First-principles data

Calculations on PF3 (P63) with r2SCAN+rVV10 yield a volume per atom of 19 Å³/atom.
With DFT-r2SCAN, we obtain for TiW3Si2 (Fmm2) a volume per atom of 15 Å³/atom.
With DFT-r2SCAN, we obtain for SrAl3B (P4mm) a volume per atom of 19 Å³/atom.
With DFT-r2SCAN, we obtain for 1T-CoTe2 a volume per atom of 23 Å³/atom. Experimentally, CoTe2 (Pnnm) has a volume of 21.60 Å³/atom (diffraction).
Calculations on MgW2MoN6 (R3m) with DFT-r2SCAN yield a volume per atom of 10 Å³/atom.
With r2SCAN+rVV10, we obtain for MnZrSe3 (P-31m) a volume per atom of 23 Å³/atom.
Calculations on Cu2Be2O5 (P1) with DFT-r2SCAN yield a volume per atom of 9 Å³/atom.
Calculations on Y2Pt2Te5 (C2/m) with r2SCAN+rVV10 yield a volume per atom of 29 Å³/atom.
With r2SCAN+U, we obtain for Mn2FeRe2F15 (R3c) a volume per atom of 14 Å³/atom.
Calculations on NiZr2O5 (Cmcm) with r2SCAN+U yield a volume per atom of 13 Å³/atom.
With DFT-r2SCAN, we obtain for perovskite CaIrO3 a volume per atom of 11 Å³/atom. In experiments on CaIrO3 (Cmcm), the volume is 11.30 Å³/atom (100 K, diffraction).
With r2SCAN+rVV10, we obtain for MgCoSb6 (P-3m1) a volume per atom of 25 Å³/atom.
With DFT-r2SCAN, we obtain for Fe2Ni2Ir (P4/nmm) a volume per atom of 12 Å³/atom.
With r2SCAN+rVV10, we obtain for monoclinic SrC2 a volume per atom of 19 Å³/atom. Experiment gives it a volume of 19.25 Å³/atom (diffraction).
Calculations on NiB2O4 (C2/c) with r2SCAN+U yield a volume per atom of 8 Å³/atom.
With r2SCAN+rVV10, we obtain for Hf2O3Se (P-1) a volume per atom of 15 Å³/atom.